At the rev-vdW-DF2 level, Na2ReNCl4 [P4mm] shows a magnetic moment of 0.00 μB/atom.

At the HSE06 level, rhombohedral BaTiO3 shows a magnetic moment of 0.00 μB/atom.

According to G0W0 with spin-orbit coupling, TlSbO3 [P-31c] has a theoretical band gap of 4.43 eV.

At the time-dependent r²SCAN level, CeCr2B6 [Immm] shows a main peak of electron energy loss by TDDFT of 27.1 eV.

According to r2SCAN, D022 VNi3 [I4/mmm] has a formation energy of -0.22 eV/atom.

At the r²SCAN+rVV10 level, Na2PtH4 [I4/mmm] shows a formation energy of -0.43 eV/atom.

At the HSE06 level, SrH2 [Fm-3m] shows a theoretical band gap of 1.77 eV.

According to r2SCAN, LaSI [P21/c] has a volume of 32.5 Å³/atom.

According to G₀W₀@r²SCAN (with r²SCAN's spin-orbit coupling added), Na5CaSnSb [R3m] has a theoretical least direct gap by G0W0 with spin-orbit coupling of 0.92 eV and a theoretical excess of the least direct gap over the band gap by G0W0 with spin-orbit coupling of 0.18 eV.

At the r²SCAN+rVV10 level, BiPtI [P4/nmm] shows a volume of 28.3 Å³/atom.

At the r2SCAN level, BiNbO4 [C2/c] shows a volume of 13.2 Å³/atom. In the lab, BiNbO4 (P-1) shows a volume of 13.55 Å³/atom (diffraction).

At the derived from a calculation of masses (PBEsol's bands fitted to HSE06's, without spin-orbit coupling) level, Ca3S2Br2 [R-3m] shows a limited density-of-states mass of the electrons in HSE06 of 0.99 mₑ.

According to HSE06+D3, ordered W0.5Mo0.5Se2 [P-6m2] has a formation energy of -0.70 eV/atom.

According to HSE06, KBa2NH2 [P-3m1] has a theoretical band gap of 2.19 eV.

According to r²SCAN+rVV10, CuAu-ordered InGaP2 [P-4m2] has a static dielectric constant of 12.1.

At the r²SCAN+rVV10 level, Pb2Bi2O5 [C2/m] shows a density of 9.24 g/cm³, an energy above competing phases of 41 meV/atom and a cohesive energy of 4.11 eV/atom. When Pb2Bi2O5 (phase not stated) is measured, the density is 9 g/cm³.

According to r2SCAN, LiRuPdGe [Pnma] has an energy above competing phases of -1 meV/atom and a states at Fermi level of 0.34 per eV per atom.

According to r²SCAN+rVV10, Pb2InI5 [I4/mcm] has a density of 6.53 g/cm³, an energy above competing phases of 16 meV/atom and a cohesive energy of 2.68 eV/atom.

At the r²SCAN+rVV10 level, Mn3GeS4 [Pm-3m] shows a density-of-states mass of the electrons of 0.67 mₑ, an electron mass in the lightest direction of 0.21 mₑ, an electron mass in the heaviest direction of 0.21 mₑ, an electrons' distance to the next band at their edge of 0.01 eV, a density-of-states mass of the holes of 0.08 mₑ and a hole mass in the lightest direction of 0.09 mₑ.

According to r2SCAN, PaRu3C [Pm-3m] has a width of the hyperbolic range of photon energy of 0.00 eV, a chroma C* of 2, a lightness L* of 76, a redness a* of 0.00, a yellowness b* of -2 and a least plasma energy over polarisations of 3.92 eV.

According to rev-vdW-DF2, BaHI [P4/nmm] has a formation energy of -1.32 eV/atom.

According to G0W0 with spin-orbit coupling, BaMgSbH [P4/nmm] has a theoretical band gap of 1.74 eV.

At the r²SCAN+rVV10 level, HgNiS2 [P2_1/c] shows a lowest optical vibration at Γ of 48 cm⁻¹ and a highest vibration at Γ, with the longitudinal shift of 378 cm⁻¹.

According to r2SCAN, Zr2TiMoGe2 [Immm] has a density of 7.35 g/cm³, an energy above competing phases of -50 meV/atom, a cohesive energy of 5.70 eV/atom and a states at Fermi level of 0.45 per eV per atom.

According to rev-vdW-DF2, γ-NH4I has a density of 2.96 g/cm³ and an energy above competing phases of -80 meV/atom. Measurements on NH4I (Fm-3m) find a density of 2.563 g/cm³ (298 K).

At the HSE06 level, PbBr2 [R-3m] shows a theoretical least direct gap of 3.40 eV. In experiments on PbBr2 (Pnma), the optical gap is 3.93 eV (8 K, two-photon excitation spectroscopy).

According to r2SCAN, PbSO3 [P21/m] has a density-of-states mass of the electrons of 0.972 mₑ, an electron mass in the lightest direction of 0.545 mₑ, an electron mass in the heaviest direction of 1.615 mₑ, an electrons' distance to the next band at their edge of 0.47 eV, a density-of-states mass of the holes of 2.549 mₑ and a hole mass in the lightest direction of 1.195 mₑ.

At the HSE06 level, Zn5TeSe4 [I-4m2] shows a theoretical band gap of 2.07 eV.

According to r2SCAN, LaNi3Pt2 [Cmmm] has a magnetic moment of 0.28 μB/atom.

At the r²SCAN, of the electrons alone, at long wavelengths level, tetragonal WO3 [P4/ncc] shows a refractive index of 2.429 and a birefringence of 0.504. As measured, WO3 (P21/c) has a refractive index of 2.5 (single crystal, 298 K, mean of principal indices, modified Chaulnes method) and a size of the birefringence of 0.42 (single crystal, 298 K, maximum birefringence, modified Chaulnes method).

At the r²SCAN+D4 level, Hg4ZrCl5 [Cmmm] shows a formation energy of -1.17 eV/atom.

At the r2SCAN level, NaGeTe [P4/nmm] shows a share of sunlight that a flat surface absorbs of 49 %, a plasmonic quality −ε1/ε2 at 555 nm of 0.00, a reflectance at 555 nm of 52 %, a transmittance of daylight through a film 10 nm thick of 26 % and a contrast of the reflectance between polarisations at 555 nm of 21 points.